Computed values

bcc Fe (Im-3m), (110) surface, 7.9 Å film
functional: DFT (PBE)
remark: doubtful: it includes the strain energy of another functional's geometry
surface energy: 2.5 J/m2
expt.: Fe (Im-3m): mean surface energy = 1.95 J/m²

MgZn4O5 (I-4), (100) surface, 10.8 Å film
functional: r2SCAN meta-GGA
calculated smallest direct gap: 1.611 eV
expt.: Zn0.8Mg0.2O (alloy, Fm-3m): smallest direct gap = 4.73 eV (film, abstract says band gap)

GaAlO3 (R-3), (11-20) surface, 9.8 Å film
functional: DFT (PBE)
ionization energy: 7.0 eV

rhombohedral Hf5 N7 Ti1 Zr1 (R3m)
functional: PET-OMat-S (machine-learned potential)
bulk modulus: 249 GPa

trigonal Ga1 In3 S1 Se3 (P3m1), neutral indium on the selenium site (site 3 of 3), periodic cell with 32 atoms
functional: PBE+D3(BJ)
remark: doubtful: the moment doesn't fit the electron count, so bands are partly filled on this k-mesh
net spin moment of the cell: 0.556 μB
largest spin moment on one atom: 0.059 μB

orthorhombic tantalum pentoxide (Cmmm), (010)-oriented surface, 6.5-Å-thick slab
functional: DFT (PBEsol)
electron affinity: 3.7 eV
expt.: Ta2O5 (phase not stated): electron affinity = 3.3 eV

β-Sn3N4 (P63/m), (0001) surface, 8.7 Å film
functional: DFT (PBEsol)
remark: doubtful: it includes the strain energy of another functional's geometry
surface energy: 1.7 J/m2

CoAgCu2Al6 (P3m1), Cd substituting for Cu (next to 3 Ag and 8 Al), 1 in 6
functional: DFT (PBEsol)
substitution energy: 1.8 eV

tetragonal dinickel boride (I4/mcm), neutral nickel-site vacancy, B-rich limit, 24-atom supercell
functional: PET-MAD-S 1.6 (machine-learned potential)
defect formation energy: 0.9 eV

SiO2 (P21), (100) surface, 13.1 Å film
functional: DFT (PBEsol)
surface energy: 1.9 J/m2
expt.: SiO2 (phase not stated): mean surface energy = 0.3 J/m²

Ge2SiC (R3m), (11-20) surface, 3.5 Å film
functional: DFT (PBE)
remark: doubtful: it includes the strain energy of another functional's geometry
surface energy: 0.7 J/m2

monoclinic Mo1 S5 Se1 W2 (Cm), atomically thin sheet, 1L
functional: r2SCAN+D3(BJ)
mean distance to the nearest neighbour: 2.414 Å
height between the outermost atoms: 3.292 Å
lattice constant a: 3.195 Å
lattice constant b: 16.58 Å